tetragonal Y₄ScCu₅ (110) surface (P4/mmm), 9.6 Å slab | HSE12s | calculated energy gap: 0.00 eV
orthorhombic Zr₃TiFe₂As₃ (Amm2) | HSE06 hybrid DFT | calculated energy gap: 0.00 eV
rhombohedral Sn₂Se₃ (tin sesquiselenide) (R-3c) | N12-SX | calculated energy gap: 0.00 eV
hexagonal LuAuSi (11-20) surface (P-6m2), 4.3 Å slab | r²SCAN+SOC | calculated energy gap: 0.00 eV
tetragonal Y₅CuIn₄ (110) surface (P4/mmm), 7.4 Å slab | r2SCAN meta-GGA | calculated energy gap: 0.00 eV
Y2ScGe2 (P4/mbm), (100) surface, 3.6 Å film | r²SCAN+SOC | calculated energy gap: 0.00 eV
HfMn₂P₂, (100) thin film, ~8 Å thick, indexed on the ordered crystal's axes | r2SCAN meta-GGA | calculated energy gap: 0.00 eV
orthorhombic VPd₆Cu₅ (Cmmm) | DFT (PBEsol) | calculated energy gap: 0.00 eV
trigonal Hf₃ZrRe₈ (P3m1) | vdW-DF-C09 | calculated energy gap: 0.00 eV
corundum-type indium oxide (0001) surface, 9.7 Å slab | DFT (PBEsol) | calculated energy gap: 1.41 eV; vs lab value: bulk In2O3 (corundum (α), R-3c): optical gap = 3.7 eV
KAuSeS (I4/m) | HSE06 hybrid DFT | calculated energy gap: 1.94 eV
tetragonal Sc₃Pt₂In (110) surface (P4/mmm), 9.3 Å slab | r2SCAN meta-GGA | calculated energy gap: 0.00 eV
tetragonal Sc₄Zr₅ (101) surface (I4/mmm), 8.1 Å slab | HSE06 hybrid DFT | calculated energy gap: 0.00 eV
tetragonal PtNi₂Ga (100) surface (I-4m2), 7.5 Å slab | optB88-vdW | calculated energy gap: 0.00 eV
hexagonal BaCeN₂ (11-20) surface (P6₃/mmc), 7.3 Å slab | HISS | calculated energy gap: 1.53 eV
SrZnO2 (Pnma), (100) surface, 5.8 Å film | r2SCAN meta-GGA (remark: doubtful: the cells may differ in a second way, such as a distortion that only some of them made, so their differences needn't come from the stated change) | calculated energy gap: 1.97 eV; vs lab value: SrZnO2 (Pnma): band gap = 3.95 eV (nanostructure, optical absorption edge)